We ran DFT-r2SCAN on Nd6RhTe5 [C2/m] (remark: 4f levels left out) and found that its calculated band gap is 0.00 eV.
When RbMg4As2P [P4/mmm] is calculated with evGW0, the calculated band gap is 2.46 eV.
When Bi3OTe3 [P63/m] is calculated with HSE06 with spin-orbit coupling, the calculated band gap is 0.00 eV.
When InGeSe [R3̄m] is calculated with DFT-HSE06, the calculated band gap is 0.97 eV.
We ran DFT-HSE06 on ScMo₂O₆ (scandium molybdenum oxide) [P2₁/c] and found that its calculated band gap is 0.00 eV.
When MgO (Fm-3m) is measured, the band gap is 8.0 eV (probably optical gap). When magnesium oxide is calculated with r2SCANh, the calculated band gap is 6.64 eV.
We ran DFT-r2SCAN on TmCoGe₂ (thulium cobalt germanide) [Cmcm] (remark: 4f levels left out) and found that its calculated band gap is 0.00 eV.
When LiMgBi (F-43m) is measured, the band gap is 0.4 eV (antifluorite type). When half-Heusler LiMgBi [F-43m] is calculated with evGW0, the calculated band gap is 1.53 eV.
When Pb7Bi4Se13 (C2/m) is measured, the band gap is 0.29 eV (monoclinic). We ran DFT-HSE06 on Pb₇Bi₄Se₁₃ (lead bismuth selenide) [C2/m] and found that its calculated band gap is 1.04 eV.
In the lab, Ag2SrGeS4 (tetragonal Ag2BaGeS4 type, I-42m) shows a band gap of 1.73 eV (powder, diffuse reflectance). We ran DFT-HSE06 on Ag₂SrGeS₄ [I222] and found that its calculated band gap is 1.39 eV.
When CsLu₃Cu₂Te₆ (cesium lutetium copper telluride) [P3̄m1] is calculated with DFT-HSE06, the calculated band gap is 0.43 eV.
We ran PBE0 on Sc2Ge2O7 [Fd-3m] and found that its calculated band gap is 6.39 eV.
When CdTl₂Br₂Cl₂ [I4/mmm] is calculated with r2SCAN+rVV10, the calculated band gap is 2.95 eV.
We ran DFT-HSE06 on NaMgF3 [Pnma] and found that its calculated band gap is 9.41 eV.
When In₂HfS₃ (indium hafnium sulfide) [P2₁/m] is calculated with DFT-HSE06, the calculated band gap is 0.39 eV.
Experiment gives Mo3Ge (Pm-3n) a band gap of 0 eV (a metal, no gap). We ran DFT-r2SCAN on A15 Mo₃Ge and found that its calculated band gap is 0.00 eV.
When Cu2Ga2Te3Se [C2] is calculated with DFT-r2SCAN, the calculated band gap is 0.65 eV.
We ran DFT-HSE06 on CdHg₂TeSe₂ [Imm2] and found that its calculated band gap is 0.28 eV.
We ran DFT-HSE06 on Sc₃SbTe₃ [I4₁32] and found that its calculated band gap is 0.00 eV.
When Zn₂Cd₂TeSe₃ [C2] (start: r²SCAN) is calculated with GW (G0W0 from r2SCAN), the calculated band gap is 1.99 eV.
When KZn4P3 [R-3m] is calculated with DFT-r2SCAN, the calculated band gap is 0.73 eV.
When Fe2WO6 [P42/mnm] is calculated with DFT-HSE06, the calculated band gap is 3.23 eV.
In the lab, AlAs (F-43m) shows a band gap of 2.16 eV (approximate). When aluminum arsenide is calculated with DD-r2SCANH with spin-orbit coupling, the calculated band gap is 2.25 eV.
We ran DFT-HSE06 on Li₄GaF₇ (lithium gallium fluoride) [P1̄] and found that its calculated band gap is 8.85 eV.
We ran DD-RSH-CAM with spin-orbit coupling on scheelite-type hafnium germanate and found that its calculated band gap is 7.49 eV.
When Hf₃N₂ (hafnium nitride) [Immm] is calculated with DFT-r2SCAN, the calculated band gap is 0.00 eV.
When GdCuS₂ (gadolinium copper sulfide) [P2₁/c] is calculated with DFT-HSE06, the calculated band gap is 2.19 eV.
When AlTaCl₈ (aluminum tantalum chloride) [Cmcm] is calculated with DFT-HSE06, the calculated band gap is 3.89 eV.
When BiGa₃₁O₄₈ (bismuth gallium oxide) [P1] (start: r²SCAN) is calculated with GW (G0W0 from r2SCAN), the calculated band gap is 3.27 eV.
As measured, Co2B (I4/mcm) has a band gap of 0 eV (a metal, no gap). When dicobalt boride [I4/mcm] is calculated with r2SCAN+rVV10, the calculated band gap is 0.00 eV.
When Mg₂PbN (magnesium lead nitride) [P6₃/mmc] is calculated with DFT-r2SCAN, the calculated band gap is 0.00 eV.
When Sc11Os4 [Fm-3m] is calculated with DFT-r2SCAN, the calculated band gap is 0.00 eV.